Calculated properties

rhombohedral Bi2Te3 (space group #166), -1% biaxial strain parallel to (0001) by PBE+D3(BJ) -> V/N 33 A^3/atom [measured: unstrained Bi2Te3 (R-3m): volume = 33.95 Å³/atom (diffraction)]
rhombohedral AuAlSe2 (space group #160) by PET-OMat-S (machine-learned potential) -> V/N 27 A^3/atom
trigonal InBN2 (space group #156) by rev-vdW-DF2 -> V/N 11 A^3/atom
trigonal MgZnO2 (space group #156) by SevenNet-0 (machine-learned potential) -> V/N 12 A^3/atom
Ir3Co3Al2 (space group P-6m2) by SevenNet-l3i5 (machine-learned potential) -> V/N 13 A^3/atom
rhombohedral PbCdSSe (space group #160) by PBE -> V/N 25 A^3/atom
monoclinic Co4Ni4Si3Ge (space group #6), ε_[010] = -1%, uniaxial by PBE -> V/N 11 A^3/atom
tetragonal Ni6SbSe2 (space group #107) by LDA -> V/N 13 A^3/atom